Calculations on a 2D form of NiSbS3 with DFT-PBEsol yield an ionization potential of 4.77 eV.

With DFT-PBE, we obtain for chalcopyrite MgSiP2 (-1.5% (001) biaxial strain) a minimum optical phonon frequency ω_min at the Γ point (imaginary modes negative) of 118.0 1/cm, a mean electronic dielectric constant ε_∞ of 8.567 and a n_avg (long-wavelength limit, mean over directions) of 2.927. Experiment gives unstrained MgSiP2 (I-42d) an electronic permittivity of 7.622 (single crystal, along c, ellipsometry).

Calculations on SnSi3Ge4 in Pm with DFT-PBE yield a lattice constant a of 7.049 Å, a lattice parameter b of 4.061 Å, a unit cell dimension c of 7.066 Å, a crystal density of 4.295 g/cm^3, an average nearest-neighbor distance of 2.457 Å and a conventional unit cell angle β of 109.4 deg.

With DFT-PBE, we obtain for CsAlO2 in Fd-3m a calculated band gap E_g of 4.29 eV.

Calculations on Zr2GeSiTe8 in Pmmm, orthorhombic with DFT-PBE yield a mean atomic volume of 31.9 Å³ per atom.

With PW91, we obtain for K4BiPCl12 in R-3m, rhombohedral (remark: doubtful: it includes the strain energy of another functional's geometry) an enthalpy of formation of -1.40 eV atom⁻¹.

Calculations on Hg2SSe in P3m1, trigonal (in the unit cell of Cd2SSe) with DFT-PBEsol yield a minimum optical phonon frequency ω_min at the Γ point (imaginary modes negative) of 17.98 1/cm.

With DFT-PBE, we obtain for FeRu in P4/mmm, tetragonal (under uniaxial strain of +1% in the [100] direction, other dimensions fixed) (remark: doubtful) a minimum optical phonon frequency ω_min at the Γ point (imaginary modes negative) of 94.23 1/cm.

With PET-MAD-S 1.6 (machine-learned potential), we obtain for InGaNAs in P3m1, trigonal (+2.4% (0001) biaxial strain) a mean atomic volume of 19.6 Å³ per atom.

With MACE-MPA-0+D3(BJ) (machine-learned potential), we obtain for Y2InGaO6 in R3, rhombohedral an enthalpy of formation of -2.78 eV atom⁻¹.

With HSE06@PBE, we obtain for GeSnS2 in P4mm, tetragonal a calculated E_g (direct) of 0.833 eV.

Calculations on ScAl3N4 in P3m1, trigonal (4 GPa) with DFT-PBEsol (remark: without LO-TO splitting) yield a maximum zone-center phonon frequency (no LO-TO splitting) of 813 1/cm.

Calculations on BaSr2Sn3O9 in P4/mmm, tetragonal (+1.6% uniaxial strain parallel to [110]) with rigid-ion Morse (force field) yield a strain energy of 2.460 meV per atom and a σ_uniaxial (tensile > 0) of 3.588 GPa.

With rVV10, we obtain for Ge2V2Te5 in P-3m1 (-1.5% biaxial strain in the (0001) plane, other dimensions held) a net spin moment of 0.46 μB/atom.

Calculations on BaFCl in P4/nmm, tetragonal (-1.5% (100) biaxial strain) with PW91 yield a direction-averaged hole mass m_h (harmonic mean) of 1.394 m0.

With DFT-PBEsol, we obtain for In2GaP3 in Imm2, orthorhombic (in the unit cell of In2GaAs3) a minimum optical phonon frequency ω_min at the Γ point (imaginary modes negative) of 70.20 1/cm.

Calculations on HfSnS3Se in P3m1 (+1.2% uniaxial strain along [1-100]) with rev-vdW-DF2 yield a direction-averaged hole mass m_h (harmonic mean) of 0.319 m0, a strain energy of 1.198 meV per atom and a σ_uniaxial (tensile > 0) of 1.371 GPa.

Calculations on Ca2Pd3Ge in R-3m with DFT (LDA) yield a calculated band gap E_g of 0.00 eV.

With DFT-PBEsol, we obtain for Ba2SrTi3O9 in Cmmm (-1% biaxial strain in the (001) plane) a mean atomic volume of 12.1 Å³ per atom.

Calculations on SiSn in F-43m with GFN1-xTB (tight binding) yield a relative energy vs. the P-3m1 polymorph of 127.7 meV per atom.

With DFT-PBE, we obtain for Cs3NbO8 in I-42m, tetragonal (remark: doubtful) a direction-averaged hole mass m_h (harmonic mean) of 4.905 m0.

Calculations on Mn3Rh3Sn2 in P4mm with DFT-PBEsol yield a net spin moment of 1.10 μB/atom.

Calculations on Y2CN in R-3m with DFT-PBE yield an enthalpy of formation of -0.83 eV atom⁻¹.

Calculations on TiTaCoAl3 in Amm2, orthorhombic with DFT (r2SCAN) yield a lattice constant a of 3.948 Å, a lattice parameter b of 3.682 Å, a unit cell dimension c of 12.14 Å, a crystal density of 6.938 g/cm^3, an average nearest-neighbor distance of 2.633 Å and a distance from tantalum to the closest atom in its first coordination shell of 2.719 Å.

With PET-MAD-S 1.6 (machine-learned potential), we obtain for Ba2YTaO6 in Fm-3m, cubic a longitudinal wave speed c_L in a polycrystal of 5.963 km/s, an aggregate shear-wave velocity V_S of 3.432 km/s and a θ_D^el of 458.9 K.

With DFT (r2SCAN), we obtain for a 2D form of TlI a direction-averaged hole mass m_h (harmonic mean) of 0.358 m0.

Calculations on rock-salt AgCl in Fm-3m, cubic (+1.6% uniaxial strain parallel to [001]) with DFT-PBE (remark: without LO-TO splitting) yield a maximum zone-center phonon frequency (no LO-TO splitting) of 100 1/cm. Measurements on unstrained AgCl (Fm-3m) find a highest zone-centre phonon of 105 cm⁻¹ (290 K, far-infrared reflection).

Calculations on CoNi7Si4 in P-3m1, trigonal (20 GPa) with r2SCAN+rVV10 yield a D(E) averaged from about 0.4 eV below to about 0.4 eV above E_F of 0.488 states/eV per atom.

Calculations on AlBN2 in Amm2, orthorhombic with rev-vdW-DF2 yield a maximum first-shell bond length around nitrogen of 1.561 Å.

With SCAN, we obtain for MoReS3Te in P3m1, trigonal a D(E) averaged from about 0.2 eV below to about 0.2 eV above E_F of 0.350 states/eV per atom, a near-E_F spin polarization of 38.23 % and a largest single-site spin moment (m_max) of 0.510 μB.

With DFT (r2SCAN), we obtain for InGaAl2As2Sb2 in Pm, monoclinic (-2.4% (001) biaxial strain) a strain energy of 12.63 meV per atom and a mean in-plane stress σ_∥ (positive = tensile) of -3.158 GPa.

With PBE+D3(BJ), we obtain for SiO2 in P3121, trigonal (9 GPa) (remark: doubtful: it includes the strain energy of another functional's geometry) an enthalpy relative to the rutile phase of 150.1 meV per atom.